First-principles data

| Crystal | Symmetry | System | lab value | Method | Remark | Highest zone-center phonon frequency [cm⁻¹] |
|---|---|---|---|---|---|---|
| tetragonal Pd4Se | P-421c | - | - | r2SCAN | without LO-TO splitting | 218 |
| monoclinic LaNbO4 | P21/c | - | LaNbO4 (monoclinic fergusonite, C2/c): highest zone-centre phonon = 803.4 cm⁻¹ (powder, 300 K, Raman spectroscopy) | PBEsol | without LO-TO splitting | 798 |
| rhombohedral CdPbTe2 | R-3m | - | - | LDA | without LO-TO splitting | 116 |
| cubic RhNiCuGa | F-43m | - | - | PET-OMat-S (machine-learned potential) | without LO-TO splitting | 232 |
| In3AlAsP3 | Pmm2 | - | - | r2SCAN | without LO-TO splitting | 403 |
| MgCu2SiSe3Te | Cm | - | - | r2SCAN | without LO-TO splitting | 395 |
| triclinic AlSeCl7 | P1 | P = 8 GPa | - | rVV10 | without LO-TO splitting | 557 |
| HfV3P2 | I4mm | - | - | PBEsol | without LO-TO splitting | 425 |